Simulation summary

Rb2Cd2F4BrCl (I4mm) by DFT (r2SCAN) -> lowest optical-branch frequency at the BZ center (negative for an imaginary mode) 58.33 cm^-1, mean clamped-ion dielectric constant 2.442, zero-frequency electronic refractive index (directional average) 1.562, optical anisotropy Δn (ne − no) 0.054
ZrLiAg (P4/nmm) by hybrid DFT (HSE06) -> mean density of states in a window of roughly ±0.2 eV centred on EF 0.227 states/eV per atom
tetragonal CuGaMg (I4mm), lattice parameters set to MgPdGa values by SCAN -> mean density of states in a window of roughly ±0.2 eV centred on EF 0.329 states/eV per atom, Fermi-surface average of vF 9.555 10⁵ m/s
VCr2 (Fd-3m), on the lattice of NbCr2 by DFT (PBEsol) -> avg. NN distance rNN 2.569 Å, mean distance between the vanadium site and the 16 closest atoms 2.880 Å
rhombohedral SnTe₂Zn (R3m) by DFT (LDA) -> ΔEf -0.2 eV per atom
Sr2Mg2PdPtSi4 (C222) by DFT (r2SCAN) -> a-axis lattice constant 6.020 Å, unit-cell edge length b 10.81 Å, c-axis length 6.014 Å, mass per unit volume 5.412 g/cm³, avg. NN distance rNN 2.643 Å, shortest center-to-vertex distance in the Mg coordination polyhedron 2.598 Å
tetragonal AlMnMo (P4/nmm) by DFT (r2SCAN) -> elastic stiffness coefficient c33 278.6 GPa, elastic stiffness coefficient c44 103.6 GPa, Poisson's ratio (Voigt–Reuss–Hill average) 0.284, polycrystalline longitudinal elastic wave velocity vl 6.702 km s⁻¹, speed of sound (shear waves, polycrystal) 3.679 km s⁻¹, elastic-constant Debye temperature TD 512.9 K
elemental gallium-III (I4/mmm) by TM -> mean density of states in a window of roughly ±0.2 eV centred on EF 0.352 states/eV per atom, Fermi-surface average of vF 17.39 10⁵ m/s, orientationally averaged unscreened plasma frequency 13.20 eV, ħω_p,ab 12.74 eV, Drude plasma energy ħω_p along the c axis 14.06 eV, mean ρ0 × λ over crystal directions 5.128 10⁻¹⁶ Ω m²
orthorhombic AuCaRbS₂ (Cmme) by DFT (r2SCAN) -> ΔEf -1.4 eV per atom
tetragonal BLaPt₃ (P4mm) by DFT (PBEsol) -> ΔEf -0.9 eV per atom
hexagonal NbRu₃ (P6₃/mmc), lattice parameters set to VRu₃ values by DFT (r2SCAN) -> mean density of states in a window of roughly ±0.2 eV centred on EF 1.153 states/eV per atom
sphalerite-type cadmium(II) selenide by AK13 -> computed bandgap energy 2.0 eV [measured: band gap 1.7 eV (zincblende, 300 K)]
tetragonal CN₂TaZr₂ (I4mm) by optB88-vdW -> computed bandgap energy 0.0 eV
orthorhombic Ni₂O₈V₂Zn (Cmce) by DFT (r2SCAN) -> hole effective mass (harmonic mean over directions) 1.824 m₀, highest Γ-point phonon frequency of the simulation cell 887.5 cm^-1, largest on-site spin moment 1.645 μ_B, mixing enthalpy with respect to Cmce Zn₃V₂O₈ and Cmce Ni₃V₂O₈ 1.133 meV per atom
orthorhombic AlCo₄GeIn₂ (Pmmm), (001)-plane biaxial strain: +3% by optB88-vdW -> net magnetization 0.2 μ_B/atom
InAlN2 (R3m), -1.6% biaxial strain in the (10-10) plane by DFT (r2SCAN) -> εzz (z normal to the (10-10) plane) 1.248 %
monoclinic HfTe₆Ti (Pm) by HSE06+D3(BJ) -> ΔEf -0.7 eV per atom
4H-Ag (P63/mmc), +1% biaxial strain in the (0001) plane by EAM (force field) -> volume 17 Å³/atom [measured: unstrained Ag (P63/mmc): volume 18.04 Å³/atom (diffraction)]
hexagonal MoTe₄V (P-6m2) by r²SCAN+rVV10 -> lowest optical-branch frequency at the BZ center (negative for an imaginary mode) 22.62 cm^-1
tetragonal CdN₂Si (I-42d) by MACE-MPA-0+D3(BJ) (machine-learned potential) -> volume 12 Å³/atom
tetragonal CuGa₅Y (P4/mmm) by HSEsol -> mean density of states in a window of roughly ±0.2 eV centred on EF 0.288 states/eV per atom
PtB (Pnma) by DFT (PBEsol) -> ΔEf -0.1 eV per atom
tetragonal CaCdCs₂P₂ (P-4m2) by DFT (r2SCAN) -> computed bandgap energy 1.4 eV
tetragonal Al₄GaN₂P₃ (I-4m2) by hybrid DFT (HSE06) -> computed smallest valence-to-conduction band gap at the same k-point 0.574 eV
orthorhombic GaLiSSe (I2₁2₁2₁), (001)-plane biaxial strain: -0.75% by GW (G0W0@HSE06) -> computed bandgap energy 4.5 eV
orthorhombic Br₃ClCs₂Hg (Immm), (100)-plane biaxial strain: +0.5% by DFT (r2SCAN) -> total energy per atom referenced to zero strain 0.189 meV per atom, mean in-plane normal stress in the tension-positive convention 0.153 GPa
cubic GePd₃ (Pm-3m), lattice parameters set to Pd₃Sn values by hybrid DFT (HSE06) (remark: without LO-TO splitting) -> ω_max(Γ) 185 cm^-1
AlGa3CO4 (Cc) by SevenNet-0+D3(BJ) (machine-learned potential) -> ΔEf -1.6 eV per atom
orthorhombic AtO₂Sb (Cmcm), (001)-plane biaxial strain: -1% by optB88-vdW (remark: doubtful: it relaxed to a cell whose proportions differ from the given one's by over 8%) -> mean density of states in a window of roughly ±0.2 eV centred on EF 0.575 states/eV per atom, total energy per atom referenced to zero strain 2.096 meV per atom, mean in-plane normal stress in the tension-positive convention -0.955 GPa
orthorhombic Ag₄Al₃ (Immm) by DFT (r2SCAN) -> largest Ag–ligand distance in the first coordination shell 2.976 Å
tetragonal Al₂GaN₂Sb (I-4m2), lattice parameters set to GaAl₂N₂As values by DFT (r2SCAN) -> avg. NN distance rNN 2.012 Å, mean distance between the antimony site and the 4 closest atoms 2.500 Å
MoCo2 (Immm), +1% biaxial strain in the (001) plane by r²SCAN+rVV10 -> mean density of states in a window of roughly ±0.2 eV centred on EF 0.799 states/eV per atom, Fermi-surface average of vF 3.527 10⁵ m/s, spin polarization P close to the Fermi level -36.82 %, largest on-site spin moment 1.445 μ_B